First-principles data

Calculations on CGeSi3 in No. 12 (at 8 GPa) with BLYP yield a theoretical energy gap of 0.00 eV.
With r²SCAN, we obtain for Au4V in No. 12 ((100) plane strained biaxially by +3%) a theoretical energy gap of 0.00 eV.
With optB88-vdW, we obtain for HfWS2Se2 in Cm a theoretical energy gap of 0.00 eV.
With r²SCAN, we obtain for CaB4O7 in No. 63 ((001) plane strained biaxially by +1.2%) a theoretical energy gap of 7.25 eV.
In experiments on AlCuTe2 (I-42d), the band gap is 2.06 eV. With r²SCAN, we obtain for chalcopyrite AlCuTe2 a theoretical energy gap of 1.67 eV.
Calculations on Al2CuAg2 in No. 139 with HSE yield a theoretical energy gap of 0.00 eV.
Calculations on CaSrPb2S4 in No. 10 with HSE12 yield a theoretical energy gap of 2.63 eV.
With HSE06@PBE, we obtain for Mg6SSe2Te3 in No. 6 a theoretical energy gap of 2.72 eV.